Formula, Space group, System, Theory, Remark, Maximum zone-center phonon frequency (no LO-TO splitting) [cm^-1], lab value
LaNb2Ru3, P4/mmm, under biaxial strain of +2.4% in the (100) plane, HSE06, without LO-TO splitting, 281, -
Y2PdAg, P4/mmm, under biaxial strain of +1% in the (110) plane, r2SCAN, without LO-TO splitting, 168, -
Na2HgSiS4, I-42m, "-4.5% uniaxial strain along [110], other dimensions held", HSE06, without LO-TO splitting, 559, -
TiMoS3Se, P3m1, +0.75% uniaxial strain along [11-20], rVV10, without LO-TO splitting, 395, -
Ga2AlAs3, P3m1, under biaxial strain of +2.4% in the (0001) plane, PET-OMat-S (machine-learned potential), without LO-TO splitting, 350, -
TiMo3, P4/mmm, -, PBEsol, without LO-TO splitting, 303, -
Ta2Nb2GeSi, P4mm, -, PBEsol, without LO-TO splitting, 397, -
Co4Al3Si, P4/mmm, -, PBEsol, without LO-TO splitting, 416, -
AsCl2Br, P1, at 4 GPa, r2SCAN+D3(BJ), without LO-TO splitting, 349, -
AgCuHgSnTe4, I-4, at 4 GPa, PBEsol, without LO-TO splitting, 207, -
Cd2Hg2ZnS5, I-4m2, -, MACE-MPA-0 (machine-learned potential), without LO-TO splitting, 271, -
Mg3Se2Te, I-4m2, -, PET-OMat-S+D3(BJ) (machine-learned potential), without LO-TO splitting, 313, -
In2GaAl2Sb5, R3m, at 2 GPa, PET-OMat-S (machine-learned potential), without LO-TO splitting, 322, -
Hf3Se2Te4, P-3m1, -, r2SCAN+D3(BJ), without LO-TO splitting, 209, -
PF3 (phosphorus(III) fluoride), Ama2, at 1.5 GPa, LDA, without LO-TO splitting, 831, -
InTe (indium(II) telluride), Fm-3m, -3% uniaxial deformation along [111], HISS, without LO-TO splitting, 81, -
Au2P2Se3S, P1, -, HSE06+D3(BJ), without LO-TO splitting, 532, -
TaMoVCrC2, P4mm, -, r2SCAN, without LO-TO splitting, 704, -
LiTaO3, Pm-3m, -, SOGGA, without LO-TO splitting, 616, -
TiPt2S3Se3, P3m1, "(0001) biaxial strain, ε∥ = -4.5%, ε⊥ = 0", r2SCAN+D3(BJ), without LO-TO splitting, 382, -
TiRuNiAl, F-43m, -, optB88-vdW, without LO-TO splitting, 310, -
Al2ZnGeO6, R3, -, HSE06, without LO-TO splitting, 739, -
Al2NP, P3m1, "(11-20) biaxial strain, ε∥ = +1.6%, ε⊥ = 0", PBEsol, without LO-TO splitting, 617, -
SrMoF6, R-3, -, r2SCAN, "doubtful: the run may have ended in a false, metastable or unconverged electronic or spin state; without LO-TO splitting", 641, -
YInO3 (yttrium indate), Pnma, under biaxial strain of +3% in the (001) plane, r2SCAN, without LO-TO splitting, 605, "unstrained YInO3 (P63cm): highest zone-centre phonon = 611 cm⁻¹ (powder, 295 K, Raman)"
ordered HgSe0.25Te0.75, P-4m2, -, PET-MAD-S 1.6 (machine-learned potential), without LO-TO splitting, 143, -
VCo3Al2, P4/mmm, -, PET-OMat-S (machine-learned potential), without LO-TO splitting, 359, -
BaZnGa2Al, I-4m2, +2% uniaxial deformation along [001], PET-MAD-S 1.6 (machine-learned potential), without LO-TO splitting, 250, -
HfTaIn4, P4/mmm, "(001) biaxial strain, ε∥ = +2%, ε⊥ = 0", HSE06, without LO-TO splitting, 160, -
ZrTaSeTe3, P3m1, under biaxial strain of +1% in the (0001) plane, rev-vdW-DF2, without LO-TO splitting, 241, -
Sr6PbO8, Fm-3m, -, MACE-MPA-0 (machine-learned potential), without LO-TO splitting, 501, -
TaVRu2, P4/mmm, on the lattice of ZrVRu2, PBEsol, without LO-TO splitting, 206, -